Calculated properties

MgO (-1.5% (111) biaxial strain) was studied in DFT-r2SCAN, where its E_strain equals 5.640 meV atom⁻¹ and its mean biaxial stress (tension positive) equals -6.665 GPa.
Within GW (G0W0@PBE), Ga₄P₃As in Amm2 is found to have a calculated VBM–CBM gap of 1.93 eV. In experiments on GaP0.75As0.25 (alloy, F-43m), the band gap is 2.12 eV (300 K, indirect, single-crystal epitaxial film, optical measurement).
NaLiH₂ in P4/mmm was studied in HSEsol, where its calculated VBM–CBM gap equals 4.60 eV.
IrRhAl₂ in P4/mmm was studied in PET-OMat-S (machine-learned potential), where its frequency of the lowest Γ-point optical mode (negative values denote imaginary frequencies) equals 131.8 cm⁻¹.
Within DFT-PBE, InGaAlP₃ in Imm2 is found to have an ε(0) of 12.7.
Within DFT-PBEsol, W₃Mo₂ in Fmmm (-1% (001) biaxial strain) is found to have an electronic DOS in a window of about ±0.2 eV centered on the Fermi energy of 0.514 states/eV per atom, an E_strain of 5.539 meV atom⁻¹ and a mean biaxial stress (tension positive) of -5.596 GPa.
Within DFT-r2SCAN, K₂CuCl₄ in P4/mmm (in the K₂PdCl₄ lattice) is found to have an average nearest-neighbor distance ⟨dNN⟩ of 2.548 angstrom and a ⟨d⟩ from the Cu site to its 4 NNs of 2.272 angstrom.
Within DFT-PBE, AgPtCu₆ in P6̄m2 is found to have a volume per atom of 13.1 Å^3/atom.
SnSiGe₂O₈ in Imm2 was studied in DFT-PBEsol, where its E_form equals -1.97 eV/atom.
Within SevenNet-0 (machine-learned potential), La₂CuZrS₆ in Fm3̄m (remark: without LO-TO splitting) is found to have a top zone-centre optical mode of 488 cm⁻¹.
Fe₃AlH in Pm3̄m was studied in DFT-PBEsol, where its magnetic moment per atom equals 1.22 μ_B/atom.
Sn3C2Ge in I-4m2 (+2% uniaxial strain along [110]) was studied in DFT-PBEsol, where its E_strain equals 2.222 meV atom⁻¹ and its uniaxial tensile stress (negative in compression) equals 2.089 GPa.
Within PBE0@PBE, cubic perovskite CaSnO₃ in Pm3̄m is found to have a calculated VBM–CBM gap of 4.65 eV. In the lab, CaSnO3 (Pnma) shows a band gap of 4.4 eV (powder, diffuse reflectance).
Within DFT-PBEsol, Mg₂AsI in R3m is found to have a mass density of 3.330 g cm⁻³, an average nearest-neighbor distance ⟨dNN⟩ of 2.609 angstrom, a lattice parameter a of 4.420 angstrom, a c-axis lattice parameter of 22.15 angstrom and an average first-shell bond length around the Mg site of 2.534 angstrom.
BaCaZr2O6 in P4/mmm (at 8 GPa) was studied in PET-OMat-S (machine-learned potential), where its volume per atom equals 14.0 Å^3/atom.
Within DFT-PBEsol, Ge₅SiN₈ in I4̄ (remark: doubtful) is found to have an E_form of -0.26 eV/atom.